First-principles data

Formula	Symmetry	System	Theory	Remark	top zone-centre optical mode [cm^-1]	measured
SiSe2	Fdd2	on the lattice of GeSe2	MACE-MPA-0 (machine-learned potential)	without LO-TO splitting	404	unstrained SiSe2 (bulk chain structure of edge-sharing tetrahedra, Ibam): highest zone-centre phonon 515 cm⁻¹ (Raman)